Ag2 Ce1 Cl8 Cu1 in P-1, no. 2 by r2SCAN+U+rVV10 => average QTAIM atomic volume of Ag 18.4 Å³, average QTAIM atomic volume of Ce 17.9 Å³, average QTAIM atomic volume of Cu 11.2 Å³, average QTAIM atomic volume of Cl 27.9 Å³
Ba3 Ir1 O6 in P4/mnc, no. 128 by DFT-r2SCAN => electron effective mass for density of states calculations 1.8 m0, conduction band effective density of states Nc at 300 K 6.1e+19 per cm³, CB1–CB2 separation within the CBM spin channel 0.10 eV, hole effective mass 3.2 m0, hole DOS effective mass 6.6 m0, valence band effective density of states Nv at 300 K 4.3e+20 per cm³
ordered Ba0.5Ca2.5Mg2 in P4/mmm, no. 123 by DFT-r2SCAN => unscreened Drude plasma frequency ħω_p 3.92 eV, lowest bare plasma energy over all polarisations 2.74 eV, energy of the lowest plasmon mode 9.03 eV, plasmonic quality factor −ε1/ε2 at 633 nm 0.89, absorptance averaged over the solar spectrum in the opaque limit 31 %, daylight transmittance of a 10 nm film 48 %
Bi1 Ca1 O3 in Pnma, no. 62 by DFT-r2SCAN => spectral reflectance R(λ) at 450 nm 14 %, spectral reflectance R(λ) at 550 nm 18 %, spectral reflectance R(λ) at 633 nm 18 %, spectral reflectance R(λ) at 650 nm 17 %
Ir1 Ru1 Sc1 Y1 in F-43m, no. 216 by DFT-r2SCAN => wavelength of the dip in R(λ) 410 nm, minimum reflectance of the dip 34 %
Co1 In2 Np1 O8 in C2/m, no. 12 by r2SCAN+U => zz component of the Co electric-field-gradient tensor in its principal axis system -8.68 ×10²¹ V/m², cobalt electric field gradient (EFG) asymmetry parameter 0.39, Co quadrupolar coupling constant CQ (absolute value) 88.2 MHz, highest-frequency Co NQR line 18.6 MHz, zz component of the In electric-field-gradient tensor in its principal axis system 8.47 ×10²¹ V/m², indium electric field gradient (EFG) asymmetry parameter 0.65
Ba2NiPtN in P4/mmm by DFT-r2SCAN => average Bader charge of Ba 1.28 e, average Bader charge of Ni 0.16 e, average Bader charge of Pt -1.32 e, average Bader charge of N -1.40 e
VNi8B2 in C2/m by DFT-r2SCAN => average QTAIM atomic volume of V 9.2 Å³, average QTAIM atomic volume of Ni 10.7 Å³, average QTAIM atomic volume of B 7.1 Å³
GaAlSn in P21/m by DFT-r2SCAN => Im ε_inter at ħω = 0.5 eV 145, Im ε_inter at ħω = 0.75 eV 89, Im ε_inter at ħω = 1 eV 77, Im ε_inter at ħω = 1.25 eV 59, Im ε_inter at ħω = 1.5 eV 39, Im ε_inter at ħω = 2 eV 24
In3 S6 Sb1 in P2_1/m, no. 11 by r2SCAN+rVV10 => ΔHf -0.63 eV per atom
C12H14O6 in P2_1/c, no. 14 by r2SCAN+rVV10 => electron effective mass for density of states calculations 8.6 m0, conduction band effective density of states Nc at 300 K 6.3e+20 per cm³, energy offset of the second conduction band from the first 0.00 eV, hole DOS effective mass 21 m0, valence band effective density of states Nv at 300 K 2.4e+21 per cm³, energy spacing of the two uppermost valence bands 0.00 eV
Pd1 Pt1 Sr4 in P4/mmm, no. 123 by DFT-r2SCAN => total DOS at the Fermi energy calculated with SOC 0.11 per eV per atom
Au3 Pt1 Sn4 Sr2 in P-4m2, no. 115 by DFT-r2SCAN => average Bader charge of Sr 1.46 e, average Bader charge of Pt -1.12 e, average Bader charge of Au -1.06 e, average Bader charge of Sn 0.35 e
Cu1 Hf1 Sn1 in P6_3mc, no. 186 by DFT-r2SCAN => volume 18.4 Å^3/atom
Mg3 Pd12 Ti1 in P4/mmm, no. 123 by DFT-r2SCAN => g(EF) 0.91 per eV per atom
Ag4 La2 Mg1 Sn3 in P-4m2, no. 115, Mössbauer hyperfine parameters of 119Sn by DFT-r2SCAN => mean isomer shift δ with respect to CaSnO3 or SnO2 1.77 mm/s
Cs1 Ge1 S4 Sc1 in P2_1/m, no. 11 by r2SCAN+rVV10 shifted to the HSE06 gap => n(589 nm) at 32° from c 2.29, refractive index for 589 nm light polarised parallel to the b-axis 2.34, refractive index at 589 nm in a direction 13° from the a axis 2.45
Cu1 Ru5 Sc6 in Immm, no. 71 by DFT-r2SCAN => Im ε_inter at ħω = 0.5 eV 59, Im ε_inter at ħω = 0.75 eV 30, Im ε_inter at ħω = 1 eV 27, Im ε_inter at ħω = 1.25 eV 19, Im ε_inter at ħω = 1.5 eV 13, Im ε_inter at ħω = 2 eV 13
Ba2 Li1 N4 Os1 in P2_1/m, no. 11 by DFT-r2SCAN => Ba 5p orbital occupancy per atom 5.9, normalized first moment of the occupied Ba 5p projected density of states about EF -13.87 eV, Os 5d orbital occupancy per atom 5.1, normalized first moment of the occupied Os 5d projected density of states about EF -6.71 eV, N 2p orbital occupancy per atom 4.2, normalized first moment of the occupied N 2p projected density of states about EF -4.35 eV
Al2 In1 N3 in Cmc2_1, no. 36 by DFT-r2SCAN => band gap pressure coefficient 31.6 meV/GPa, theoretical ∂Eg/∂(ln V) -5.88 eV, theoretical slope of the minimum direct gap vs. ln(V/V0) -5.88 eV, modulus of hydrostatic compression 186 GPa
H1 Li7 N2 in R-3m, no. 166 by DFT-r2SCAN => energy spacing of the two uppermost valence bands 0.00 eV
ordered Cs0.5Li0.5Cl in P4/nmm, no. 129 by r2SCAN+rVV10 => modulus of elasticity in shear 9.0 GPa, Young's modulus 23.8 GPa, Poisson's ratio ν 0.32, density 3.16 g/cm^3, modulus of hydrostatic compression 21.8 GPa, elastic anisotropy (universal index) 5.6
CaCu5-type NdIr5 by DFT-r2SCAN => unscreened Drude plasma frequency ħω_p 5.50 eV, lowest bare plasma energy over all polarisations 4.86 eV, energy of the lowest plasmon mode 10.28 eV, plasmonic quality factor −ε1/ε2 at 633 nm 0.69, absorptance averaged over the solar spectrum in the opaque limit 29 %, daylight transmittance of a 10 nm film 19 %
Ca3 La2 P6 U1 in C2/m, no. 12 by DFT-HSE06 => theoretical bandgap 1.21 eV
Al2 La6 O1 in Fm-3m, no. 225 by DFT-r2SCAN => dNN(La–O) 2.51 angstrom, dNN(La–Al) 3.57 angstrom
Br6 K1 Tl5 in C2/m, no. 12 by r2SCAN+rVV10 shifted to the HSE06 gap => long-wavelength refractive index 2.10, high-frequency dielectric constant 4.42, index of refraction n for 589 nm light 2.21, birefringence in the long-wavelength limit 0.003, birefringence at 589 nm 0.005, Abbe coefficient 14
Au2 Pd1 Zn6 in Immm, no. 71 by DFT-r2SCAN => abs. cross section per particle volume (small sphere in water, 400–700 nm) 21 μm²/μm³, abs. cross section per particle volume (small sphere in water, 700–1350 nm) 1.9 μm²/μm³
Nb in Cccm, no. 66 by DFT-r2SCAN => volume 18.5 Å^3/atom; vs measured: Nb (Im-3m): volume 17.98 Å³/atom (diffraction)
Rb3Y3SnSe8 in R-3m by r2SCAN+rVV10 => distance to the convex hull 32 meV/atom, cohesive energy 4.40 eV per atom, density 4.47 g/cm^3, formation energy E_f calculated with spin–orbit coupling (SOC) -1.690 eV per atom
Sr(OH)2·H2O in Pmc2_1, no. 26 by r2SCAN+rVV10 shifted to the HSE06 gap => refractive index at 589 nm for light polarized along a 1.61, refractive index for 589 nm light polarised parallel to the b-axis 1.61, c-axis refractive index at 589 nm 1.59
Cl4 Rb1 Ti1 in C2/c, no. 15 by DFT-HSE06 => maximum absolute site-projected moment within Ti spheres 0.81 Bohr magnetons
Rb8Co3O8 in C2/m by r2SCAN+U => magnetisation μ0M 0.29 T